InAgSeTe (R3m, #160), ε_biax = +1.2% in the (0001) plane / TM / atomic volume: 30.9 Å^3/atom
In₄TeSeS₂ (P1, #1), ordered Cm structure with 50% unlike-atom pairs / HSE06+D3 / atomic volume: 30.5 Å^3/atom
In2BiSb (P-4m2) / LDA / atomic volume: 35.6 Å^3/atom
CoNaCs₂C₆N₆ (Fm3̄m, #225), ε_biax = +2.4% in the (001) plane / GLLB-SC (remark: doubtful) / electron effective mass: 7.21 m_0
Fe₂P₂O₇ (iron(II) diphosphate) (P2₁/c, #14) / r2SCAN / magnetic moment: 0.73 μB/atom
Sr₃SiO (Pnma, #62) / PBEsol0 / calculated E_gap: 1.34 eV; vs experiment: band gap = 0.84 eV (powder, diffuse reflectance)
Ni₅EuAsP₂ (Cmcm, #63) / PBE+U / largest local magnetic moment (spin contribution): 6.700 Bohr magnetons
CoLa (P6₃/mmc, #194), +1% (0001) biaxial strain, out-of-plane dimension fixed / LDA / electronic density of states near the Fermi level (within about 0.2 eV): 0.741 states/eV per atom / avg. Fermi velocity v_F: 3.469 10⁵ m/s / spin polarization ratio near the Fermi energy: -0.65 % / largest local magnetic moment (spin contribution): 0.622 Bohr magnetons / E_strain: -12.29 meV/atom / average in-plane stress (tensile positive): 1.726 GPa
CrMnP₂ (P6₃/mmc, #194), using the MnWP₂ cell parameters / PBEsol / magnetic moment: 0.43 μB/atom
AlAuSc₂ (P4/mmm, #123) / r²SCAN+SOC / electronic density of states near the Fermi level (within about 0.2 eV): 0.581 states/eV per atom / avg. Fermi velocity v_F: 3.928 10⁵ m/s
Zn₂BaSi₂O₇ (Cmcm, #63), [100]–[001] shear strain: +4.5% / SCAN0 / calculated E_gap: 6.23 eV
Mn2CoSi (F-43m), on the lattice of Mn2CoZn / SOGGA (remark: doubtful) / magnetic moment: 0.75 μB/atom
HfZrB4 (P6/mmm) / r2SCAN / cell length a: 3.151 Å / unit cell dimension c: 7.034 Å / crystallographic density D_x: 8.591 g/cc / nearest-neighbor distance averaged over all atoms: 2.056 Å / shortest B–X distance (X in the first shell): 1.819 Å / d_max from B to its first coordination shell: 1.819 Å
Sr₆SiGeO₂ (P4/mmm, #123) / r2SCAN / enthalpy of formation: -1.54 eV per atom
Pt₂SnZrSe₈ (P1, #1), +2% (001) biaxial strain, out-of-plane dimension fixed / r²SCAN+rVV10 / E_strain: 5.429 meV/atom / average in-plane stress (tensile positive): 1.804 GPa
C14 Cr₂Ti (P6₃/mmc, #194), -2.25% (101̄0) biaxial strain, out-of-plane dimension fixed / r2SCAN (remark: doubtful) / E_strain: 21.14 meV/atom
Cr₃N₂ (R3̄c, #167) / HSE06 / enthalpy of formation: 0.29 eV per atom
Zr₄S₂Se₅Te (P3m1, #156), ε_biax = -0.75% in the (0001) plane / HSE06+D3(BJ) / electronic density of states near the Fermi level (within about 0.4 eV): 0.141 states/eV per atom
Al₂Bi₃Lu₃N (Fmm2, #42) / PBEsol / electronic density of states near the Fermi level (within about 0.2 eV): 0.372 states/eV per atom
Mo₄La₂O₁₅ (P2₁/c, #14), +1% (001) biaxial strain, out-of-plane dimension fixed / PBEsol / lowest optical-branch frequency at the BZ center (negative for an imaginary mode): 35.08 cm^-1
SnMg₂K₂Rb₂Si (Amm2, #38) / vdW-DF-cx (remark: doubtful: the gap is so narrow that the bands may be crossed or inverted) / calculated E_gap: 0.10 eV
BiGaIr₂Nb₂ (I4̄2d, #122), using the Nb₂Co₂GaBi cell parameters / MACE-MPA-0 (machine-learned potential) / incompressibility: 347 GPa
K₃ClBr₂ (P3̄m1, #164) / LDA / G_VRH: 10.22 GPa / VRH Young's modulus: 26.60 GPa / second-order elastic constant C11: 35.68 GPa / second-order elastic constant C12: 12.32 GPa / second-order elastic constant C13: 18.95 GPa
orthorhombic potassium metaniobate / HSE06 (remark: doubtful: a reported test of magnetic order or of stability may not show what is said of it) / electron effective mass: 0.53 m_0